Computed values

RPBE gives NiFe7N2 (nickel iron nitride) (P4/mmm) a magnetic moment of 1.83 μ_B/atom. DFT-LDA predicts that Sn4VS9Se (P3m1) (+2.4% biaxial strain in the (0001) plane) has a magnetic moment of 0.07 μ_B/atom. DFT (PBE) gives CuAuO2 (copper gold oxide) (R-3m) (at 4 GPa) a magnetic moment of 0.28 μ_B/atom. SCAN gives Na2CuF4 (sodium copper fluoride) (P2_1/c) a magnetic moment of 0.14 μ_B/atom. DFT (PBE) gives the Mn-Co-Ni compound MnCo4Ni3 (P-4m2) a magnetic moment of 1.48 μ_B/atom. r2SCAN meta-GGA gives Cr2HfZrN4 (chromium hafnium zirconium nitride) (P2/m) a magnetic moment of 0.51 μ_B/atom. r2SCAN+rVV10 gives MoVS2Se2 (P-6m2) (at 4.5 GPa) a magnetic moment of 0.16 μ_B/atom. PBE+U gives CsGaVO4 (cesium gallium vanadium oxide) (Imm2) a magnetic moment of 0.00 μ_B/atom. DFT (PBEsol) predicts that V2SiN (P4/mmm) (remark: not the ground state) has a magnetic moment of 0.04 μ_B/atom. PW91 predicts that the Co-Cu-Sn compound Co3Cu3Sn2 (R3m) has a magnetic moment of 0.30 μ_B/atom. DFT-LDA predicts that Li4MoFe3P4 (lithium molybdenum iron phosphide) (Amm2) (-1% biaxial strain in the (100) plane) has a magnetic moment of 0.19 μ_B/atom. HSE06 hybrid DFT predicts that Ruddlesden–Popper FeSr2O3F (+0.5% biaxial strain in the (001) plane) has a magnetic moment of 0.71 μ_B/atom. PBE+U gives RbMnCrF6 (rubidium manganese chromium fluoride) (Imma) a magnetic moment of 0.89 μ_B/atom. DFT (PBEsol) predicts that SbFeSe3 (R3) (+1.6% uniaxial strain along [11-20]) has a magnetic moment of 0.00 μ_B/atom. DFT (PBEsol) predicts that the Eu-Au compound EuAu5 (P6/mmm) has a magnetic moment of 1.16 μ_B/atom. When it is measured, the net moment is 1.17 μB/atom (at 2 K, by magnetisation measurements, on a single crystal). DFT (PBEsol) predicts that the Mn-Fe-Ni compound Mn2Fe5Ni (Amm2) has a magnetic moment of 1.65 μ_B/atom. r2SCAN meta-GGA predicts that Cu2FeO3 (copper iron oxide) (Pc) has a magnetic moment of 0.00 μ_B/atom. revTPSS gives Mn2SeTe (P2/m) a magnetic moment of 0.00 μ_B/atom. DFT (PBE) gives the La-Cr-Ga compound LaCrGa4 (Pmma) a magnetic moment of 0.39 μ_B/atom. r2SCAN+rVV10 predicts that MnPtAgSn (F-43m) (on the lattice of MnPtAgGe) has a magnetic moment of 1.03 μ_B/atom. DFT (PBEsol) gives Ir2Co3Al5 (P-6m2) a magnetic moment of 0.22 μ_B/atom. DFT (PBE) gives Cr3SiO8 (Pmmm) (+2.4% uniaxial strain along [001]) a magnetic moment of 0.50 μ_B/atom. LAK predicts that the Fe-Co-Al compound Fe2CoAl (P4/mmm) has a magnetic moment of 1.71 μ_B/atom. DFT (PBE) predicts that the Co-Ag compound CoAg (P2/m) (on the lattice of CoCu) has a magnetic moment of 0.71 μ_B/atom. DFT-LDA gives VSe2 (vanadium selenide) (P-3m1) (remark: not the ground state) a magnetic moment of 0.00 μ_B/atom. DFT (PBEsol) predicts that WVS2Se2 (P3m1) has a magnetic moment of 0.11 μ_B/atom. WC gives WReS2Se2 (P3m1) a magnetic moment of 0.03 μ_B/atom. HSEsol gives MnCdSSe (Cm) a magnetic moment of 0.00 μ_B/atom. DFT-LDA predicts that La2MnAlO6 (lanthanum manganese aluminum oxide) (P4/mmm) has a magnetic moment of 0.26 μ_B/atom. DFT (PBEsol) gives Mn2PbSeTe2 (Imm2) a magnetic moment of 1.66 μ_B/atom. PBE+U gives Rb2KMnF5 (P4/mbm) a magnetic moment of 0.56 μ_B/atom. DFT-LDA predicts that FeSe2 (iron selenide) (P6_3/mmc) has a magnetic moment of 0.58 μ_B/atom.